Calculated properties

[r²SCAN] HfRh2Ir [P4/mmm]: V/N = 15.1 Å³/atom
[r²SCAN] neptunium diboride [P6/mmm]: V/N = 11.6 Å³/atom; vs observed: volume = 11.49 Å³/atom (diffraction)